Calculated properties

## VGe2 (I4/mmm), at 3 GPa
DFT (PBEsol) results
calculated bandgap energy: 0.00 eV

## CrCo3Si4 (No. 146)
DFT (r2SCAN) results
net magnetic moment μ: 0.37 μB/atom

## Fe5Co4Ni (Cmmm), +2.4% biaxial strain in the (001) plane, other dimensions held
RPBE results
net magnetic moment μ: 2.18 μB/atom
experimental value: unstrained Fe5Co4Ni (alloy, Im-3m): saturation moment per atom 2.126 μB (300 K, VSM saturation at room temperature)

## CoAl7 (No. 47), (001) in-plane biaxial strain of +0.5%
DFT (PBE) results
electronic density of states near the Fermi level (within about 0.2 eV): 0.371 states/eV per atom
ΔE vs. the undeformed cell: 0.423 meV per atom
average in-plane stress (tensile positive): 0.949 GPa

## ZrTi2MoSi8 (C222)
SevenNet-0 (machine-learned potential) results
remark: without LO-TO splitting
top zone-centre optical mode: 344 1/cm

## mercury thiogallate (No. 39)
PW91 results
remark: doubtful: it includes the strain energy of another functional's geometry
energy difference ΔE with respect to the I-4 ordered configuration: 23.15 meV per atom

## AlTaO4 (C2/m), +1.5% biaxial strain in the (001) plane
DFT (PBE) results
ΔE vs. the undeformed cell: 5.776 meV per atom
average in-plane stress (tensile positive): 5.259 GPa

## MoReP2Br2 (P-6m2)
DFT-LDA results
remark: doubtful: it includes the strain energy of another functional's geometry
heat of formation: -0.20 eV per atom

## TaCu (No. 123)
PET-OMAD-S (machine-learned potential) results
bulk modulus K: 176 GPa

## Nb3VC2 (No. 156), [0001], [11-20] shear strain component = +2.4%
PET-OMat-S (machine-learned potential) results
remark: without LO-TO splitting
top zone-centre optical mode: 627 1/cm

## silver sulfide iodide (No. 146)
DFT (PBE) results
ΔE relative to R32: -10.71 meV per atom

## KScPb2O6 (No. 38)
SevenNet-l3i5 (machine-learned potential) results
atomic volume: 15.9 Å³ per atom